Calculated properties

* cubic SrTiO3, substitutional Ba on the Sr site, 1 out of 8: evGW0@r²SCAN theoretical widest gap near the Fermi level 3.103 eV, theoretical gap between filled and empty levels 3.103 eV [lab value: undoped SrTiO3 (cubic perovskite, Pm-3m): band gap = 3.25 eV]
* tetragonal CdZn2Se3 [#119]: v2-sregTM theoretical widest gap near the Fermi level 1.264 eV, theoretical gap between filled and empty levels 1.264 eV
* SnGeBi4Te8, substitutional Sb on the Bi site (site 1 of 2) in a sheet, doped with 25% antimony: N12-SX theoretical widest gap near the Fermi level 1.042 eV, theoretical gap between filled and empty levels 1.042 eV
* monoclinic In8TeS3Se4 [#6], neutral In vacancy defect (site 8 of 8), 32-site supercell: rVV10 theoretical widest gap near the Fermi level 0.313 eV, theoretical gap between filled and empty levels 0.000 eV
* Cu2MoSe4, substitutional W on the Mo site in a sheet, 1 out of 4: r2SCAN meta-GGA theoretical widest gap near the Fermi level 1.136 eV, theoretical gap between filled and empty levels 1.136 eV
* InGa2TeSe2 [P3m1], neutral Ga vacancy (next to 1 In and 3 Te), 48-atom cell: HSE06+D3(BJ) theoretical widest gap near the Fermi level 0.895 eV, theoretical gap between filled and empty levels 0.000 eV
* MgYCuP2 [P3m1], Ag substituting for Mg, 1 in 9: HSE06 hybrid DFT theoretical widest gap near the Fermi level 0.699 eV, theoretical gap between filled and empty levels 0.000 eV
* trigonal AgAlS2 [#156]: DSH theoretical widest gap near the Fermi level 3.099 eV, theoretical gap between filled and empty levels 3.099 eV [lab value: AgAlS2 (I-42d): band gap = 3.13 eV (single crystal, room-temperature gap)]
* monoclinic Ag2ZnSiO4 [#7], substitutional Ni on the Si site, 1 out of 4: HSE06 hybrid DFT theoretical widest gap near the Fermi level 1.194 eV, theoretical gap between filled and empty levels 0.534 eV, net spin moment of the cell 4 μB, largest spin moment on one atom 2.055 μB
* monoclinic Sc4Al3N7 [#12]: rVV10 theoretical widest gap near the Fermi level 0.695 eV, theoretical gap between filled and empty levels 0.695 eV
* orthorhombic AgGaSTe [#24], substitutional Se on the Te site, 1 out of 8: r2SCAN meta-GGA theoretical widest gap near the Fermi level 1.049 eV, theoretical gap between filled and empty levels 1.049 eV
* orthorhombic BaGa2O4 [#40], substitutional Ge on the Ga site, 1 out of 12: HLE17 theoretical widest gap near the Fermi level 3.989 eV, theoretical gap between filled and empty levels 0.000 eV
* LiNbO3-type ZnSnO3 [R3c], W substituting for Zn, 1 in 8: r²SCAN+D3(BJ) (remark: doubtful: the moment doesn't fit the electron count, so bands are partly filled on this k-mesh) theoretical widest gap near the Fermi level 1.811 eV, theoretical gap between filled and empty levels 0.000 eV [lab value: undoped ZnSnO3 (R3c): band gap = 3.4 eV]
* monoclinic ordered HfS1.5Se0.5 [#6], neutral Se self-interstitial, 24-site supercell: PBE0 theoretical widest gap near the Fermi level 2.142 eV, theoretical gap between filled and empty levels 2.142 eV
* monoclinic AgTeO3 [#11], substitutional Zn on the Ag site (6-fold site), 1 out of 8: HSE06 hybrid DFT theoretical widest gap near the Fermi level 2.035 eV, theoretical gap between filled and empty levels 0.000 eV
* double perovskite Sr2AlTaO6 [Fm-3m], Ru substituting for Ta, 1 in 4: HISS (remark: doubtful) theoretical widest gap near the Fermi level 3.678 eV
* rhombohedral Sc2MnTiO6 [#146], substitutional Ag on the Mn site, 1 out of 4: r2SCAN meta-GGA theoretical widest gap near the Fermi level 1.827 eV, theoretical gap between filled and empty levels 0.000 eV
* rhombohedral ZnIrF6 [#148], substitutional Sb on the Ir site, 1 out of 4: HSE06 hybrid DFT theoretical widest gap near the Fermi level 1.677 eV, theoretical gap between filled and empty levels 0.047 eV, net spin moment of the cell 2 μB, largest spin moment on one atom 0.518 μB
* rhombohedral BaPb2C2O6F2 [#166], substitutional In on the Pb site, 1 out of 8: DD-r²SCANH (remark: doubtful) theoretical widest gap near the Fermi level 3.110 eV
* Ag2CdSnSSe3 [Cm], Cr substituting for Sn, 1 in 4: HSE06 hybrid DFT theoretical widest gap near the Fermi level 0.808 eV, theoretical gap between filled and empty levels 0.808 eV, net spin moment of the cell 2 μB, largest spin moment on one atom 2.643 μB
* V2Pt3S3Se7, freestanding sheet: HSEsol theoretical widest gap near the Fermi level 0.879 eV, theoretical gap between filled and empty levels 0.879 eV, largest spin moment on one atom 1.249 μB
* K6Pt3Ge2C16N18 [P1], close pair: DSH theoretical widest gap near the Fermi level 6.175 eV, theoretical gap between filled and empty levels 6.175 eV
* monoclinic YSc3Al4N8 [#8]: DFT (PBEsol) theoretical widest gap near the Fermi level 0.854 eV, theoretical gap between filled and empty levels 0.854 eV
* BaSr2AlO4F [I4/mcm], Cd substituting for Sr, 1 in 8: DD-r²SCANH theoretical widest gap near the Fermi level 6.357 eV, theoretical gap between filled and empty levels 6.357 eV
* tetragonal Zr2SnSiTe2 [#115]: revM06 (remark: doubtful) theoretical widest gap near the Fermi level 1.450 eV, theoretical gap between filled and empty levels 1.450 eV
* rhombohedral SrMnF6 [#166], substitutional S on the F site, 1 out of 24: r²SCAN+rVV10 (remark: doubtful: the run may have ended in a false, metastable or unconverged electronic or spin state) theoretical widest gap near the Fermi level 1.343 eV, theoretical gap between filled and empty levels 1.343 eV
* Li2HfCl6, substitutional Se on the Cl site in a sheet, 1 out of 24: HSE06 hybrid DFT theoretical widest gap near the Fermi level 2.279 eV, theoretical gap between filled and empty levels 1.646 eV, net spin moment of the cell 1 μB, largest spin moment on one atom 0.627 μB
* B3 TiC: r2SCAN meta-GGA theoretical widest gap near the Fermi level 0.697 eV, theoretical gap between filled and empty levels 0.697 eV
* trigonal Ba3HfSn2O9 [#164], substitutional In on the Sn site, 1 out of 6: B1WC theoretical widest gap near the Fermi level 3.912 eV, theoretical gap between filled and empty levels 0.000 eV
* Ta2O5 [Pmmn], Sb substituting for Ta, 12.5% Sb: HSEsol theoretical widest gap near the Fermi level 3.641 eV, theoretical gap between filled and empty levels 3.641 eV [lab value: undoped Ta2O5 (phase not stated): band gap = 4.2 eV (300 K)]
* orthorhombic PbHfO3 [#46], neutral Pb vacancy defect, 30-site supercell: r2SCAN meta-GGA theoretical widest gap near the Fermi level 1.839 eV, theoretical gap between filled and empty levels 1.322 eV [lab value: undoped PbHfO3 (perovskite, Pbam): band gap = 3.4 eV (optical measurement)]
* trigonal InGaAl4As6 [#156]: DFT (PBEsol) theoretical widest gap near the Fermi level 0.535 eV, theoretical gap between filled and empty levels 0.535 eV